DFT results

clausthalite (PbSe) | GGA-PBEsol | Hill-averaged shear modulus G_H: 30.12 GPa | Young's modulus E in the Hill approximation: 76.19 GPa | elastic stiffness coefficient c11: 139.5 GPa | elastic stiffness coefficient c12: 11.21 GPa | elastic stiffness coefficient c44: 17.17 GPa | Poisson's ratio from the Hill-averaged bulk and shear moduli: 0.265 [experimental value: shear modulus 26.2 GPa (isotropic average of measured elastic constants), Young's modulus 65.2 GPa (300 K, ultrasonic pulse-echo), C11 123.7 GPa (rock salt, 298 K), C12 19.3 GPa (rock salt, 298 K), C44 15.9 GPa (rock salt, 298 K), Poisson's ratio 0.291 (isotropic average of measured elastic constants)]
TiO2 (P42/mnm), on the lattice of SnO2 | GGA-PBEsol | Hill-averaged shear modulus G_H: 74.22 GPa | Young's modulus E in the Hill approximation: 173.2 GPa | elastic stiffness coefficient c11: 133.7 GPa | elastic stiffness coefficient c12: 21.56 GPa | elastic stiffness coefficient c13: 79.29 GPa [experimental value: unstrained TiO2 (P42/mnm): shear modulus 111.6 GPa (Hill average of measured elastic constants); unstrained TiO2 (rutile, P42/mnm): Young's modulus 283 GPa (ceramic), C11 273 GPa (single crystal, 293 K), C12 178 GPa (single crystal, 298 K, adiabatic), C13 147 GPa (single crystal)]
GaAs | Tersoff (force field) | Hill-averaged shear modulus G_H: 38.61 GPa | Young's modulus E in the Hill approximation: 98.58 GPa | energy relative to wurtzite: 0.00 meV atom⁻¹ | Poisson's ratio from the Hill-averaged bulk and shear moduli: 0.277 | empirically estimated Vickers hardness: 5.831 GPa | isotropic aggregate V_P: 4.848 km/s [experimental value: shear modulus 48.7 GPa, Young's modulus 123 GPa, Poisson's ratio 0.24, Knoop hardness 750 kgf/mm² (300 K), longitudinal speed of sound 5.24 km/s]
Zn3Cd4Se7 (Imm2, orthorhombic) | PET-OMAD-S+D3(BJ) (machine-learned potential) | Hill-averaged shear modulus G_H: 18.91 GPa | Young's modulus E in the Hill approximation: 51.29 GPa | Poisson's ratio from the Hill-averaged bulk and shear moduli: 0.356 | isotropic aggregate V_P: 3.837 km/s | polycrystalline transverse sound velocity: 1.812 km/s | elastic Debye temperature θ_D: 208.5 K
Au3Cu3Sn5Bi (P3m1) | PET-OMAD-S (machine-learned potential) | Hill-averaged shear modulus G_H: 27.11 GPa | Young's modulus E in the Hill approximation: 73.35 GPa | elastic stiffness coefficient c11: 110.2 GPa | elastic stiffness coefficient c12: 71.42 GPa | elastic stiffness coefficient c13: 60.35 GPa | elastic stiffness coefficient c33: 144.2 GPa
Al2Ga6PAs7 (P3m1, trigonal) | MACE-MPA-0 (machine-learned potential) | Hill-averaged shear modulus G_H: 33.75 GPa | Young's modulus E in the Hill approximation: 87.62 GPa | elastic stiffness coefficient c11: 119.7 GPa | elastic stiffness coefficient c12: 55.11 GPa | elastic stiffness coefficient c13: 37.84 GPa | elastic stiffness coefficient c33: 149.7 GPa
BiSb3Se3Te3 (R3m, rhombohedral) | SevenNet-0+D3(BJ) (machine-learned potential) | Hill-averaged shear modulus G_H: 11.92 GPa | Young's modulus E in the Hill approximation: 32.72 GPa | elastic stiffness coefficient c11: 65.90 GPa | elastic stiffness coefficient c12: 32.99 GPa | elastic stiffness coefficient c13: 34.46 GPa | elastic stiffness coefficient c33: 51.73 GPa
SiSe2 (P3221) | GGA-PBEsol | Hill-averaged shear modulus G_H: 10.97 GPa | Young's modulus E in the Hill approximation: 29.08 GPa | elastic stiffness coefficient c11: 37.30 GPa | elastic stiffness coefficient c12: 25.42 GPa | elastic stiffness coefficient c13: 9.28 GPa
Ge3Hf3N8 (P-6) | PET-OMat-S (machine-learned potential) | Hill-averaged shear modulus G_H: 35.31 GPa | Young's modulus E in the Hill approximation: 97.73 GPa | elastic stiffness coefficient c11: 188.5 GPa | elastic stiffness coefficient c12: 128.9 GPa | elastic stiffness coefficient c13: 91.61 GPa | elastic stiffness coefficient c33: 262.8 GPa
PtMoS4 (Imma) | PET-MAD-S 1.6 (machine-learned potential) | Hill-averaged shear modulus G_H: 26.42 GPa | Young's modulus E in the Hill approximation: 68.52 GPa | Poisson's ratio from the Hill-averaged bulk and shear moduli: 0.297 | isotropic aggregate V_P: 3.923 km/s | polycrystalline transverse sound velocity: 2.109 km/s | elastic Debye temperature θ_D: 260.3 K
zinc blende SnGe | MACE-MPA-0 (machine-learned potential) | Hill-averaged shear modulus G_H: 19.15 GPa | Young's modulus E in the Hill approximation: 51.19 GPa | elastic stiffness coefficient c11: 69.75 GPa | elastic stiffness coefficient c12: 43.33 GPa | elastic stiffness coefficient c44: 24.56 GPa | Poisson's ratio from the Hill-averaged bulk and shear moduli: 0.336
InNaCs2F6 double perovskite | GGA-PBE | Hill-averaged shear modulus G_H: 16.87 GPa | Young's modulus E in the Hill approximation: 43.11 GPa | elastic stiffness coefficient c11: 50.57 GPa | elastic stiffness coefficient c12: 23.25 GPa | elastic stiffness coefficient c44: 19.42 GPa
rock-salt ScN (Fm-3m) | rev-vdW-DF2 | Hill-averaged shear modulus G_H: 161.3 GPa | Young's modulus E in the Hill approximation: 383.5 GPa | elastic stiffness coefficient c11: 406.3 GPa | elastic stiffness coefficient c12: 104.9 GPa | elastic stiffness coefficient c44: 168.8 GPa | Poisson's ratio from the Hill-averaged bulk and shear moduli: 0.189
PdPtCoFe (Pmmm, orthorhombic) | EAM (force field) | Hill-averaged shear modulus G_H: 59.82 GPa | Young's modulus E in the Hill approximation: 163.8 GPa | Poisson's ratio from the Hill-averaged bulk and shear moduli: 0.369 | isotropic aggregate V_P: 4.656 km/s | polycrystalline transverse sound velocity: 2.118 km/s | elastic Debye temperature θ_D: 302.6 K
Al2CS (R3m, rhombohedral) | PET-MAD-S 1.6 (machine-learned potential) | Hill-averaged shear modulus G_H: 67.79 GPa | Young's modulus E in the Hill approximation: 165.3 GPa | elastic stiffness coefficient c11: 228.2 GPa | elastic stiffness coefficient c12: 55.93 GPa | elastic stiffness coefficient c13: 32.76 GPa | elastic stiffness coefficient c33: 190.4 GPa
CdZnS2 (R3m) | Stillinger-Weber (force field) | Hill-averaged shear modulus G_H: 38.47 GPa | Young's modulus E in the Hill approximation: 99.32 GPa | elastic stiffness coefficient c11: 139.1 GPa | elastic stiffness coefficient c12: 51.79 GPa | elastic stiffness coefficient c13: 48.92 GPa | elastic stiffness coefficient c33: 135.2 GPa
CoPdMn (P-3m1) | MACE-MPA-0 (machine-learned potential) (remark: not the ground state) | Hill-averaged shear modulus G_H: 62.04 GPa | Young's modulus E in the Hill approximation: 158.4 GPa | elastic stiffness coefficient c11: 201.2 GPa | elastic stiffness coefficient c12: 58.80 GPa | elastic stiffness coefficient c13: 75.03 GPa | elastic stiffness coefficient c33: 256.6 GPa
NaLiS2 (P63/mmc) | PET-OMAD-S (machine-learned potential) | Hill-averaged shear modulus G_H: 9.30 GPa | Young's modulus E in the Hill approximation: 25.42 GPa | elastic stiffness coefficient c11: 54.94 GPa | elastic stiffness coefficient c12: 24.58 GPa | elastic stiffness coefficient c13: 15.31 GPa | elastic stiffness coefficient c33: 65.65 GPa
Zr2PbBaO6 (Pmm2, orthorhombic) | GGA-PBEsol | Hill-averaged shear modulus G_H: 71.62 GPa | Young's modulus E in the Hill approximation: 184.4 GPa | Poisson's ratio from the Hill-averaged bulk and shear moduli: 0.287 | isotropic aggregate V_P: 5.814 km/s | polycrystalline transverse sound velocity: 3.175 km/s
Ba2Si (Fm-3m, cubic) | r²SCAN | Hill-averaged shear modulus G_H: 11.87 GPa | Young's modulus E in the Hill approximation: 30.32 GPa | elastic stiffness coefficient c11: 50.90 GPa | elastic stiffness coefficient c12: 8.53 GPa | elastic stiffness coefficient c44: 7.89 GPa
In3GaP4 (P-43m), on the lattice of In3GaAs4 | SevenNet-0 (machine-learned potential) | Hill-averaged shear modulus G_H: 27.26 GPa | Young's modulus E in the Hill approximation: 64.18 GPa | elastic stiffness coefficient c11: 65.92 GPa | elastic stiffness coefficient c12: 16.73 GPa | elastic stiffness coefficient c44: 29.20 GPa | Poisson's ratio from the Hill-averaged bulk and shear moduli: 0.177
In2PSb (P-4m2, tetragonal) | PET-OMAD-S (machine-learned potential) | Hill-averaged shear modulus G_H: 22.99 GPa | Young's modulus E in the Hill approximation: 60.00 GPa | elastic stiffness coefficient c11: 90.10 GPa | elastic stiffness coefficient c12: 23.12 GPa | elastic stiffness coefficient c13: 40.52 GPa | elastic stiffness coefficient c33: 72.13 GPa
MoTi (Pm-3m, cubic) | EAM (force field) | Hill-averaged shear modulus G_H: 85.55 GPa | Young's modulus E in the Hill approximation: 221.2 GPa | energy relative to the Cmmm phase: 61.55 meV atom⁻¹ | Poisson's ratio from the Hill-averaged bulk and shear moduli: 0.293 | isotropic aggregate V_P: 6.327 km/s | polycrystalline transverse sound velocity: 3.425 km/s
NbAg3S4 (P-43m, cubic) | r²SCAN | Hill-averaged shear modulus G_H: 11.75 GPa | Young's modulus E in the Hill approximation: 30.47 GPa | elastic stiffness coefficient c11: 55.76 GPa | elastic stiffness coefficient c12: 9.56 GPa | elastic stiffness coefficient c44: 7.20 GPa